- Ti5NbC3 (P31m): DFT (r2SCAN) cell volume per atom 13.3 Å^3/atom
- Al3AgMg3Ge2 (P-62m): revTPSS cell volume per atom 17.9 Å^3/atom
- GeS2 (P3121): DFT (r2SCAN) cell volume per atom 23.4 Å^3/atom [lab value: GeS2 (I-42d): volume = 22.88 Å³/atom (diffraction)]
- AlIn4Sb5 (I-4m2): DFT-PBEsol cell volume per atom 33.5 Å^3/atom
- CdMg5O6 (P4/mmm): MACE-MPA-0 (machine-learned potential) cell volume per atom 10.5 Å^3/atom
- Na3LiB2F10 (C2/m): DFT-PBEsol cell volume per atom 12.8 Å^3/atom
- SnO2 (P6322): hybrid DFT (HSE06) cell volume per atom 24.7 Å^3/atom [lab value: SnO2 (P42/mnm): volume = 11.97 Å³/atom (diffraction)]
- rock-salt SrO (Fm-3m), -1.6% uniaxial strain along [111]: rigid-ion Morse (force field) cell volume per atom 16.9 Å^3/atom [lab value: unstrained SrO (Fm-3m): volume = 17.19 Å³/atom (298 K, diffraction)]
- RuLiF6 (P312): MACE-MPA-0 (machine-learned potential) cell volume per atom 13.0 Å^3/atom
- Al2GaIn2As5 (Imm2): DFT (LDA) cell volume per atom 24.4 Å^3/atom
- AlZnRhIr (F-43m): DFT-PBEsol cell volume per atom 13.2 Å^3/atom
- PbCdNa2 (F-43m): PET-OMAD-S (machine-learned potential) cell volume per atom 24.8 Å^3/atom [lab value: volume = 25.22 Å³/atom (diffraction)]
- Mg4GeS5 (I4): DFT-PBEsol cell volume per atom 17.9 Å^3/atom
- Sc2TeS (P63/mmc): SCAN cell volume per atom 21.0 Å^3/atom
- HgCu2Br2ClI (P1): GFN1-xTB (tight binding) cell volume per atom 29.2 Å^3/atom
- Zn2Cd3Se2Te3 (R3m): r2SCAN+D3(BJ) cell volume per atom 29.4 Å^3/atom
- Al9Nb2Ti (Fmmm), at 10 gigapascals: DFT-PBEsol cell volume per atom 14.6 Å^3/atom
- LiLa2AuO2Se2 (P-4m2): SevenNet-0 (machine-learned potential) cell volume per atom 19.6 Å^3/atom
- SrNiAuZn (R3m): DFT (LDA) cell volume per atom 20.2 Å^3/atom
- SnAgAu2 (I-4m2): DFT-PBEsol cell volume per atom 18.4 Å^3/atom
- SnInCuTe4 (I-4): DFT-PBEsol cell volume per atom 31.9 Å^3/atom
- Pb3SnSe4 (R-3m), -1% biaxial strain in the (0001) plane: CHGNet 0.3.0 (machine-learned potential) cell volume per atom 29.4 Å^3/atom
- ZnCuAg2 (C2/m): hybrid DFT (HSE06) cell volume per atom 15.6 Å^3/atom
- calcite-type InBO3 (R-3c): DFT-PBEsol cell volume per atom 10.5 Å^3/atom [lab value: volume = 10.36 Å³/atom (296 K, diffraction)]
- KRhS2 (P-3m1): PET-MAD-S 1.6 (machine-learned potential) cell volume per atom 20.2 Å^3/atom
- ScCa2S3 (P-3m1): DFT-PBEsol cell volume per atom 20.2 Å^3/atom
- HgAg2GeSe3Te (Cm), at 2 gigapascals: DFT-PBEsol cell volume per atom 25.6 Å^3/atom
- Pb4SnSTe4 (R-3m): hybrid DFT (HSE06) cell volume per atom 32.3 Å^3/atom
- GaZnHf4N2 (P-6m2): rVV10 cell volume per atom 15.9 Å^3/atom
- F (P21/c): r2SCAN+D3(BJ) (remark: doubtful: it relaxed to a cell whose proportions differ from the given one's by over 8%) cell volume per atom 13.2 Å^3/atom
- In2CuAuTe4 (I-42m): B3LYP cell volume per atom 33.7 Å^3/atom
- Cu2InAlS4 (I-42m), -4.5% uniaxial strain along [001]: DFT-PBEsol cell volume per atom 19.1 Å^3/atom